DFT results

Compound	Symmetry	Method	Mean atomic volume [A^3/atom]	expt.
galena (PbS)	Fm-3m	PET-MAD-S 1.6 (machine-learned potential)	27	volume 26.15 Å³/atom (diffraction)
Sr<sub>3</sub>Mg<sub>2</sub>Ni<sub>8</sub>Sn	C2/m	PBE	19	-